DFT results

We ran HSE06@PBE on InAl2AsSb2 (space group Cm) and found that its computed minimum direct band gap is 1.217 eV. We ran PBEsol on L10 TiGa (space group P4/mmm) (+1.2% biaxial strain in the (001) plane) (remark: without LO-TO splitting) and found that its maximum zone-center phonon frequency (no LO-TO splitting) is 270 cm^-1. When GdCo5 (space group P6/mmm) is calculated with SevenNet-0 (machine-learned potential), the V/N is 13.9 Å^3/atom. In experiments on it, the volume is 14.16 Å³/atom (diffraction). We ran PBE on hexagonal CrSi2 (at 4.5 GPa) and found that its softest optical mode frequency at q = 0 (negative if unstable) is 205.1 cm^-1. We ran GW (G0W0@PBE) on B20 RuGe (+1% biaxial strain in the (111) plane) (remark: doubtful: the step to a band edge, which was taken from another method's bands, may not hold here) and found that its computed Eg is 0.24 eV. Measurements on unstrained RuGe (B20 cubic, P213) find a band gap of 0.15 eV (ceramic, electrical resistivity). We ran SCAN on Be2SeS (space group P-4m2) and found that its V/N is 15.7 Å^3/atom. When InGaPAs (space group Cm) is calculated with PBEsol, the ΔEf is -0.26 eV atom⁻¹. We ran r²SCAN on AgCu2Ge (space group Pm) (-3% uniaxial strain along [010]) and found that its d_max from Ge to its first coordination shell is 3.198 angstrom and its ⟨ε⊥⟩ is 1.503 %. We ran PBE on γ-Ba4Ta2O9 (space group P6_3/m) (+2.4% biaxial strain in the (0001) plane, other dimensions held) and found that its computed Eg is 4.08 eV. When Fe2IrCo (space group Cmmm) is calculated with r²SCAN, the electronic density of states near the Fermi level (within about 0.2 eV) is 0.632 states/eV per atom, the degree of spin polarisation around EF is -36.82 % and the largest local magnetic moment (spin contribution) is 3.079 μ_B. We ran PBE on PdPt3SiGe3 (space group Pm) (+0.8% biaxial strain in the (010) plane) and found that its electronic density of states near the Fermi level (within about 0.2 eV) is 0.275 states/eV per atom, its total energy per atom referenced to zero strain is 1.259 meV per atom and its average in-plane stress (σxx + σyy)/2 (tensile > 0) is 1.461 GPa. When SnHfSiO6 (space group P2) (+2% biaxial strain in the (001) plane, other dimensions held) is calculated with MACE-MPA-0 (machine-learned potential), the total energy per atom referenced to zero strain is 7.928 meV per atom and the average in-plane stress (σxx + σyy)/2 (tensile > 0) is 3.072 GPa.